DFT results

[r2SCAN meta-GGA] LiAgSc2Te4 [I-4]: wavenumber of the lowest-lying optical phonon at the Brillouin zone centre (negative if imaginary) = 34.31 cm^-1, direction-averaged optical dielectric constant = 6.379, n_avg (long-wavelength limit, mean over directions) = 2.526, Δn (ne − no) = -0.006
[mTASK] KNbSe3 [R-3]: theoretical Eg (direct) = 1.714 eV
[optB88-vdW] ordered Mo0.5W2.5RuCN [C2] (remark: doubtful: it includes the strain energy of another functional's geometry): enthalpy of formation = -0.11 eV per atom
[DFT-LDA] CsAcSe2 [P63/mmc]: wavenumber of the lowest-lying optical phonon at the Brillouin zone centre (negative if imaginary) = 27.97 cm^-1, direction-averaged optical dielectric constant = 5.260, n_avg (long-wavelength limit, mean over directions) = 2.293, Δn (ne − no) = -0.174
[vdW-DF-cx] CoNi5 [Cmmm]: theoretical Eg = 0.00 eV
[r2SCAN meta-GGA] chalcopyrite CuBSe2 [I-42d], -4.5% biaxial strain in the (100) plane (remark: without LO-TO splitting): highest optical phonon frequency at Γ = 619 cm^-1
[r2SCAN meta-GGA] Ni5Cd [P4/mmm]: D_calc = 9.415 g/cm³, average nearest-neighbor distance = 2.464 Å, lattice parameter a = 2.628 Å, unit-cell parameter c = 10.37 Å, average Ni-site bond length (12 nearest neighbors) = 2.543 Å
[r2SCAN meta-GGA] Cd4SSe2Te [P-4m2], at 2 GPa: cell volume per atom = 28.4 Å3/atom
[r²SCAN+D3(BJ)] PtSnS2Te2 [P3m1]: enthalpy of formation = -0.46 eV per atom
[HSE06 hybrid DFT] Ni3Ag3O4 [R-3m] (remark: doubtful: the cell isn't fully relaxed): theoretical Eg = 0.00 eV
[rVV10] ordered SnS1.5Se0.5 [P-3m1] (remark: without LO-TO splitting): highest optical phonon frequency at Γ = 297 cm^-1
[DFT (PBEsol)] Y2RhCdAl4 [Amm2]: Debye temperature ΘD from the average sound velocity = 399.5 K
[PET-OMAD-S (machine-learned potential)] Mg3Hg4S5Se2 [R3m]: elastic modulus C44 = 10.80 GPa, νH = 0.390, longitudinal wave velocity of the polycrystalline aggregate = 3.561 km s⁻¹, polycrystalline transverse sound velocity = 1.515 km s⁻¹, Debye temperature ΘD from the average sound velocity = 174.2 K
[HSE06 hybrid DFT] YNi2GeP [I4mm]: cell volume per atom = 14.8 Å3/atom
[HSE06 hybrid DFT] NiSi [Fm-3m] (remark: doubtful: it includes the strain energy of another functional's geometry): enthalpy of formation = 0.07 eV per atom [observed: NiSi (Pnma): formation enthalpy -86.3 kJ/mol]
[PET-OMat-S (machine-learned potential)] Ba2Ca2Ag3AuBi4 [Cm]: B0 = 35 GPa
[r2SCAN meta-GGA] akimotoite (MgSiO3) [R-3], uniaxial [0001] strain of +1.5%: wavenumber of the lowest-lying optical phonon at the Brillouin zone centre (negative if imaginary) = 282.1 cm^-1, isotropic average of the lattice thermal conductivity tensor at 300 K = 23.30 W/m·K, 300 K lattice thermal conductivity (LTC) transverse to the c axis = 25.96 W/m·K, lattice thermal conductivity in the c direction at 300 K = 17.99 W/m·K, average κL at 300 K (isotopically pure) = 23.74 W/m·K [observed: unstrained MgSiO3 (enstatite, Pbca): thermal conductivity 4.5 W/(m K) (298 K, average of literature measurements, mostly 20-35 C), thermal conductivity 4.47 W/(m K) (293 K)]
[HISS] Cs2AgRhH6 [P-3m1]: theoretical Eg (direct) = 4.067 eV, direction-averaged hole mass mh (harmonic mean) = 1.293 m₀, isotropic shear modulus μ (Hill approximation) = 8.98 GPa, Hill-averaged Young's modulus = 23.36 GPa, elastic modulus C11 = 29.97 GPa, elastic modulus C12 = 12.25 GPa
[WC] rutile IrO2: electronic density of states near the Fermi level (within about 0.2 eV) = 0.483 states/eV per atom
[PBEsol+SOC] BaCu3O4 [Cmmm], uniaxial [001] strain of +4.5%: electronic density of states near the Fermi level (within about 0.2 eV) = 0.339 states/eV per atom, highest spin magnetic moment among all atomic sites = 0.190 μ_B, magnitude of the largest atomic orbital magnetic moment = 0.035 μ_B
[r2SCAN meta-GGA] wurtzite-derived Mg2PN3, (100) biaxial strain, ε = -1%: cell volume per atom = 10.6 Å3/atom [observed: unstrained Mg2PN3 (Cmc21): volume 10.87 Å³/atom (diffraction)]
[r2SCAN meta-GGA] AlB2-type TiB2 [P6/mmm], +2.4% biaxial strain in the (10-10) plane, other dimensions held: electronic density of states near the Fermi level (within about 0.2 eV) = 0.139 states/eV per atom, strain energy per atom = 19.49 meV per atom, mean biaxial stress (tension positive) = 14.47 GPa
[DFT (PBEsol)] ZrRuTe [F-43m]: effective mass of electrons = 0.41 m₀
[MACE-MPA-0 (machine-learned potential)] Li2TiSe3 [Imm2]: wavenumber of the lowest-lying optical phonon at the Brillouin zone centre (negative if imaginary) = 59.47 cm^-1
[HISS] FePt2Zn [P4/mmm]: theoretical Eg = 0.00 eV
[rev-vdW-DF2] rhombohedral BN, (0001) biaxial strain, ε = +1%: strain energy per atom = 5.761 meV per atom, mean biaxial stress (tension positive) = 10.27 GPa
[MACE-MPA-0 (machine-learned potential)] Zn2Si2PSb3 [C2]: wavenumber of the lowest-lying optical phonon at the Brillouin zone centre (negative if imaginary) = 59.93 cm^-1
[HSE06 hybrid DFT] orthorhombic perovskite YInO3, (010) biaxial strain, ε = +0.8%: theoretical Eg = 4.23 eV [observed: unstrained YInO3 (P63cm): band gap 3.8 eV (powder, diffuse reflectance edge)]
[DFT (PBEsol)] KLiTe [P-6m2]: B0 = 19 GPa
[DFT (PBEsol)] ordered Cd0.75Hg0.25S0.75Se0.25 [P3m1]: enthalpy of formation = -0.51 eV per atom
[DFT-LDA] ZnZrF6 [R-3]: theoretical Eg (direct) = 6.165 eV
[vdW-DF3-opt2] TiMoN [P4/nmm]: electronic density of states near the Fermi level (within about 0.2 eV) = 0.621 states/eV per atom